Calculated properties

Crystal  Space group  System  experiment  Method  Volume [Å^3/atom]
HCl  Fm-3m  under 1.5 GPa pressure  HCl (Cmc21) at ambient pressure: volume = 19.77 Å³/atom (diffraction)  r2SCAN+rVV10  11